Computed values

intermetallic Zr2Ga (space group I4/mcm, #140) by MACE-MPA-0 (a learned potential that was trained on PBE), at its own relaxed structure and not DFT's => E_f -0.47 eV atom⁻¹; vs experiment: formation enthalpy = -160 kJ/mol (give or take 0.022, by direct synthesis calorimetry)
orthorhombic LiInS2 by rev-vdW-DF2 => E_f -0.99 eV atom⁻¹
α-ZrSi (space group Pnma, #62) by r²SCAN+rVV10 => E_f -1.00 eV atom⁻¹; vs experiment: formation enthalpy = -35.3 kcal/mol (B27, 298 K)
K2Si2O5 (space group Cc, #9) by r²SCAN+D4 => E_f -2.76 eV atom⁻¹; vs experiment: formation enthalpy = -2508.7 kJ/mol (monoclinic, 298 K)